IrNiRu<sub>2</sub> [P-6m2]
functional: PET-OMat-S (machine-learned potential)
remark: without LO-TO splitting
highest phonon wavenumber at q = 0 (without LO–TO splitting): 250 cm⁻¹

ordered GaP<sub>0.25</sub>As<sub>0.5</sub>Sb<sub>0.25</sub> [Pmm2]
functional: MACE-MPA-0 (machine-learned potential)
remark: without LO-TO splitting
highest phonon wavenumber at q = 0 (without LO–TO splitting): 326 cm⁻¹

trigonal tellurium [P3<sub>2</sub>21], uniaxially strained by +1.2% along [0001]
functional: r²SCAN+rVV10
remark: without LO-TO splitting
highest phonon wavenumber at q = 0 (without LO–TO splitting): 135 cm⁻¹
observed: unstrained Te (P3221): highest zone-centre phonon = 141 cm⁻¹ (Raman at room temperature)

MoN<sub>2</sub>Ti [P-6m2], same cell size and shape as HfMoN<sub>2</sub>
functional: DFT (PBEsol)
remark: without LO-TO splitting
highest phonon wavenumber at q = 0 (without LO–TO splitting): 545 cm⁻¹

InAlAsSb [R3m]
functional: DFT (PBEsol)
remark: without LO-TO splitting
highest phonon wavenumber at q = 0 (without LO–TO splitting): 346 cm⁻¹

cesium niobate [R3m]
functional: MACE-MPA-0 (machine-learned potential)
remark: without LO-TO splitting
highest phonon wavenumber at q = 0 (without LO–TO splitting): 646 cm⁻¹

ordered Hg<sub>0.5</sub>Mg<sub>0.5</sub>S [P3m1]
functional: DFT (PBE)
remark: without LO-TO splitting
highest phonon wavenumber at q = 0 (without LO–TO splitting): 311 cm⁻¹

ordered In<sub>0.5</sub>Ga<sub>0.5</sub>AlO<sub>3</sub> [R3]
functional: SevenNet-0 (machine-learned potential)
remark: without LO-TO splitting
highest phonon wavenumber at q = 0 (without LO–TO splitting): 655 cm⁻¹

ordered Ga<sub>0.5</sub>In<sub>0.5</sub>P<sub>0.5</sub>Sb<sub>0.5</sub> [R3m], uniaxially strained by +1.6% along [0001]
functional: PET-MAD-S 1.6 (machine-learned potential)
remark: without LO-TO splitting
highest phonon wavenumber at q = 0 (without LO–TO splitting): 321 cm⁻¹

B2 AuZn, +2% biaxial strain parallel to (001)
functional: DFT (r2SCAN)
remark: without LO-TO splitting
highest phonon wavenumber at q = 0 (without LO–TO splitting): 139 cm⁻¹

KLaO<sub>6</sub>Sn<sub>2</sub> [Pmm2]
functional: DFT (PBE)
remark: without LO-TO splitting
highest phonon wavenumber at q = 0 (without LO–TO splitting): 699 cm⁻¹

ordered Cd<sub>0.25</sub>Hg<sub>0.25</sub>Zn<sub>0.5</sub>S [P3m1], +2% biaxial strain parallel to (10-10)
functional: DFT (r2SCAN)
remark: without LO-TO splitting
highest phonon wavenumber at q = 0 (without LO–TO splitting): 325 cm⁻¹